First-principles data

Crystal  Space group  System  Functional  V/N [Å³/atom]  experiment
Rh1 Zr1  Cmcm, No. 63  -  PET-OMat-S (machine-learned potential)  18.3  Rh1 Zr1 (Pm-3m): volume 17.89 Å³/atom (diffraction)
Mn3 Pt1  Pm3̄m, No. 221  (110) biaxial strain, ε = +1%  PET-OMat-S (machine-learned potential)  13.2  -